monoclinic CuCd(SeO3)2 (space group P21/c) by revTPSS → enthalpy of formation -0.80 eV per atom
tetragonal MnGeAs2 (space group I-42d) by DFT (r2SCAN) → enthalpy of formation -0.19 eV per atom
trigonal Mn2ZnAs2 (space group P-3m1) by MS2 → enthalpy of formation -0.13 eV per atom
cubic Laves phase LuAl2 (space group Fd-3m) by r2SCAN+D3 → enthalpy of formation -0.55 eV per atom
ulexite (NaCaB5O6(OH)6·5H2O) by B3LYP → enthalpy of formation -1.73 eV per atom
Heusler Mn2VAl by DFT-PBE → enthalpy of formation -0.30 eV per atom
CrB-type ScSi (space group Cmcm) by hybrid DFT (HSE06) → enthalpy of formation -0.87 eV per atom
β-FeSe (space group P4/nmm) by r2SCAN+D4 → enthalpy of formation -0.40 eV per atom [experimental value: formation enthalpy = -69 kJ/mol, or -0.358 eV/atom (298 K)]
YAg (space group Pm-3m) by SCAN → enthalpy of formation -0.41 eV per atom [experimental value: formation enthalpy = -53.6 kJ/mol]
cubic Ru3Sn7 (space group Im-3m) by r2SCANh → enthalpy of formation -0.20 eV per atom
CuFeSe2 (space group P-42m) by revPBE → enthalpy of formation -0.28 eV per atom
LiV3O8 (space group P21/m) by optB88-vdW → enthalpy of formation -2.54 eV per atom
Zn2SiO4-I by rev-vdW-DF2 → enthalpy of formation -2.15 eV per atom [experimental value: formation enthalpy = -1636.5 kJ/mol, or -2.423 eV/atom (willemite, 298 K)]
alpha-BeCl2 by r2SCAN0 → enthalpy of formation -1.67 eV per atom [experimental value: formation enthalpy = -489.9 kJ/mol (α', 298 K)]
rock-salt AgBr (space group Fm-3m) by MACE-MPA-0 (a learned potential that was trained on PBE), at its own relaxed structure and not DFT's → enthalpy of formation -0.33 eV per atom [experimental value: formation enthalpy = -100.4 kJ/mol (bromargyrite, 298 K)]
hexagonal Ti2AlN (space group P63/mmc) by rVV10 → enthalpy of formation -1.18 eV per atom
skutterudite CoAs3 by rVV10 → enthalpy of formation -0.22 eV per atom
wadeite-type K2Si4O9 by rev-vdW-DF2 → enthalpy of formation -2.75 eV per atom [experimental value: K2Si4O9 (phase not stated): formation enthalpy = -4315.8 kJ/mol (298 K)]
rhombohedral GaF3 (space group R-3c) by PET-OMat (a learned potential that was trained on PBE), at its own relaxed structure and not DFT's → enthalpy of formation -2.57 eV per atom [experimental value: formation enthalpy = -1163 kJ/mol, or -3.0134 eV/atom (298 K)]
D024 HfPd3 (space group P63/mmc) by DFT (r2SCAN) → enthalpy of formation -0.88 eV per atom [experimental value: formation enthalpy = -354 kJ/mol]
orthorhombic LiGaO2 (space group Pna21) by DFT (LDA) → enthalpy of formation -2.30 eV per atom
tetragonal BaCuSeF (space group P4/nmm) by optB88-vdW → enthalpy of formation -2.17 eV per atom
orthorhombic PdS2 (space group Pbca) by PET-MAD (a learned potential that was trained on r2SCAN), at its own relaxed structure and not DFT's → enthalpy of formation -0.34 eV per atom [experimental value: formation enthalpy = -81.2 kJ/mol (298 K)]
full-Heusler Co2TiSn by RPBE → enthalpy of formation -0.34 eV per atom [experimental value: formation enthalpy = -154 kJ/mol (powder, 298 K, high-temperature direct synthesis calorimetry)]
Ru2TiSi (space group Fm-3m) by vdW-DF-cx → enthalpy of formation -0.90 eV per atom
monoclinic CsBa2SnS4Cl (space group P21/c) by DFT (LDA) → enthalpy of formation -1.67 eV per atom
claudetite (As2O3) by SCAN → enthalpy of formation -1.29 eV per atom [experimental value: formation enthalpy = -313 kcal/mol for As4O6, or -1.36 eV/atom (monoclinic, 298 K)]
rhombohedral K2Mg(CO3)2 (space group R-3m) by rev-vdW-DF2 → enthalpy of formation -2.03 eV per atom
hexagonal LuCo3B2 (space group P6/mmm) by rev-vdW-DF2 → enthalpy of formation -0.55 eV per atom
L10 PtHg by r2SCAN+D4 → enthalpy of formation -0.03 eV per atom
rock-salt CaTe by rVV10 → enthalpy of formation -1.67 eV per atom [experimental value: formation enthalpy = -63 kcal/mol]
α-CdSO4 (space group Pmn21) by SCAN → enthalpy of formation -1.55 eV per atom [experimental value: formation enthalpy = -933.5 kJ/mol (298 K)]